DFT results

[SCAN] lead monoxide (space group Pmn21, orthorhombic), same cell size and shape as SnO: computed band gap = 1.82 eV; vs expt.: unstrained PbO (tetragonal alpha-PbO, P4/nmm): band gap = 1.9 eV (optical measurement)
[HSE06@PBE] Pb3ZnO4 (space group Cm, monoclinic): computed band gap = 1.59 eV